Simulation summary

With PET-MAD-S 1.6 (machine-learned potential), we obtain for Cd3PAs (Cmme) an arithmetic mean of the Voigt and Reuss shear moduli of 20.01 GPa and a polycrystalline Young's modulus (Hill) of 53.74 GPa.
With PET-OMat-S (machine-learned potential), we obtain for LiAg3Cl4 (P-43m) an arithmetic mean of the Voigt and Reuss shear moduli of 4.58 GPa, a polycrystalline Young's modulus (Hill) of 13.02 GPa, a single-crystal elastic constant C11 of 30.72 GPa, a single-crystal elastic constant C12 of 25.79 GPa, a single-crystal elastic constant C44 of 6.94 GPa and a Poisson's ratio (Voigt–Reuss–Hill average) of 0.421.
Calculations on Ca4BiNbS8 (C2/m) with PBE yield an arithmetic mean of the Voigt and Reuss shear moduli of 17.42 GPa and a polycrystalline Young's modulus (Hill) of 46.00 GPa.
With PBE, we obtain for YGaN2 (P3m1) (constrained to the InGaN2 lattice) an arithmetic mean of the Voigt and Reuss shear moduli of 23.23 GPa, a polycrystalline Young's modulus (Hill) of 66.55 GPa, a single-crystal elastic constant C11 of 229.0 GPa, a single-crystal elastic constant C12 of 118.6 GPa and a single-crystal elastic constant C13 of 134.3 GPa.
Calculations on cubic SrF2 (Fm-3m) with MACE-MPA-0 (machine-learned potential) yield an arithmetic mean of the Voigt and Reuss shear moduli of 33.86 GPa, a polycrystalline Young's modulus (Hill) of 86.37 GPa, a single-crystal elastic constant C11 of 118.7 GPa, a single-crystal elastic constant C12 of 36.70 GPa and a single-crystal elastic constant C44 of 29.80 GPa. When it is measured, the shear modulus is 34.5 GPa, the Young's modulus is 85 GPa (single crystal), the C11 is 123.5 GPa (fluorite, single crystal, 300 K, ultrasonic), the C12 is 45 GPa (cubic, single crystal, 298 K) and the C44 is 30.4 GPa (single crystal).
With SevenNet-0 (machine-learned potential), we obtain for ordered Y2Hf0.5Zr0.5O5 (Amm2) an arithmetic mean of the Voigt and Reuss shear moduli of 47.06 GPa, a polycrystalline Young's modulus (Hill) of 127.0 GPa, a Poisson's ratio (Voigt–Reuss–Hill average) of 0.349, an aggregate compressional wave velocity V_P of 6.311 km/s, a transverse elastic wave velocity in the polycrystal of 3.036 km/s and a Debye temperature from elastic constants of 403.6 K.
Calculations on Hf2ZrS2Se4 (Cm) with PET-MAD-S 1.6+D3(BJ) (machine-learned potential) yield an arithmetic mean of the Voigt and Reuss shear moduli of 21.38 GPa, a polycrystalline Young's modulus (Hill) of 52.90 GPa and a Poisson's ratio (Voigt–Reuss–Hill average) of 0.237.
Calculations on ordered ZnSe0.5Te0.5 (R-3m) with MACE-MPA-0 (machine-learned potential) yield an arithmetic mean of the Voigt and Reuss shear moduli of 27.90 GPa, a polycrystalline Young's modulus (Hill) of 72.24 GPa, a single-crystal elastic constant C11 of 93.02 GPa, a single-crystal elastic constant C12 of 40.08 GPa, a single-crystal elastic constant C13 of 40.38 GPa and a single-crystal elastic constant C33 of 99.99 GPa.
Calculations on ScPb2AsO6 (P4/mmm) with MACE-MPA-0 (machine-learned potential) yield an arithmetic mean of the Voigt and Reuss shear moduli of 65.65 GPa, a polycrystalline Young's modulus (Hill) of 169.7 GPa, a single-crystal elastic constant C11 of 227.5 GPa, a single-crystal elastic constant C12 of 101.2 GPa, a single-crystal elastic constant C13 of 81.49 GPa and a single-crystal elastic constant C33 of 243.2 GPa.
With PET-MAD-S 1.6 (machine-learned potential), we obtain for W3GeSi5 (Cm) an arithmetic mean of the Voigt and Reuss shear moduli of 167.6 GPa, a polycrystalline Young's modulus (Hill) of 391.7 GPa, a Poisson's ratio (Voigt–Reuss–Hill average) of 0.168, an aggregate compressional wave velocity V_P of 6.370 km/s, a transverse elastic wave velocity in the polycrystal of 4.022 km/s and a Debye temperature from elastic constants of 551.8 K.
With SevenNet-l3i5+D3(BJ) (machine-learned potential), we obtain for rock-salt SrO an arithmetic mean of the Voigt and Reuss shear moduli of 57.49 GPa, a polycrystalline Young's modulus (Hill) of 141.1 GPa, a single-crystal elastic constant C11 of 178.8 GPa, a single-crystal elastic constant C12 of 40.04 GPa, a single-crystal elastic constant C44 of 50.69 GPa and a Poisson's ratio (Voigt–Reuss–Hill average) of 0.227. In experiments on it, the shear modulus is 59 GPa (cubic, polycrystal, 293 K), the Young's modulus is 143 GPa (cubic, polycrystal, 293 K, isotropic average from single-crystal data), the C11 is 173 GPa (NaCl type, single crystal, 298 K), the C12 is 43.5 GPa (rock salt, single crystal), the C44 is 59 GPa (rock salt, single crystal) and the Poisson's ratio is 0.21 (cubic, 293 K, polycrystal average from single-crystal data).
With PET-OMat-S (machine-learned potential), we obtain for ordered Cs1.5K0.5AgAs (Pm) an arithmetic mean of the Voigt and Reuss shear moduli of 5.67 GPa, a polycrystalline Young's modulus (Hill) of 14.86 GPa, a Poisson's ratio (Voigt–Reuss–Hill average) of 0.310, an aggregate compressional wave velocity V_P of 2.139 km/s, a transverse elastic wave velocity in the polycrystal of 1.123 km/s and a Debye temperature from elastic constants of 112.2 K.
With PBEsol, we obtain for cuprite (Cu2O) an arithmetic mean of the Voigt and Reuss shear moduli of 5.32 GPa, a polycrystalline Young's modulus (Hill) of 15.75 GPa, a single-crystal elastic constant C11 of 142.8 GPa, a single-crystal elastic constant C12 of 125.4 GPa and a single-crystal elastic constant C44 of 3.78 GPa. In the lab, it shows a shear modulus of 10.3 GPa (single crystal, ultrasonic), a Young's modulus of 30.1 GPa, a C11 of 121 GPa, a C12 of 108.6 GPa (cuprite, 293 K) and a C44 of 13.6 GPa (cuprite, 293 K).
With PW91, we obtain for double perovskite Cs2AgInF6 (Fm-3m) an arithmetic mean of the Voigt and Reuss shear moduli of 13.47 GPa, a polycrystalline Young's modulus (Hill) of 36.38 GPa, a single-crystal elastic constant C11 of 59.37 GPa, a single-crystal elastic constant C12 of 31.29 GPa and a single-crystal elastic constant C44 of 13.10 GPa.
With LDA, we obtain for CaPb3 (Pm-3m) an arithmetic mean of the Voigt and Reuss shear moduli of 20.82 GPa, a polycrystalline Young's modulus (Hill) of 54.58 GPa, a single-crystal elastic constant C11 of 68.28 GPa, a single-crystal elastic constant C12 of 37.94 GPa, a single-crystal elastic constant C44 of 25.73 GPa and a Poisson's ratio (Voigt–Reuss–Hill average) of 0.311.
With PET-OMat-S (machine-learned potential), we obtain for TaPtAl2 (I4/mmm) an arithmetic mean of the Voigt and Reuss shear moduli of 21.28 GPa, a polycrystalline Young's modulus (Hill) of 61.20 GPa, a single-crystal elastic constant C11 of 226.4 GPa, a single-crystal elastic constant C12 of 155.7 GPa, a single-crystal elastic constant C13 of 155.8 GPa and a single-crystal elastic constant C33 of 156.7 GPa.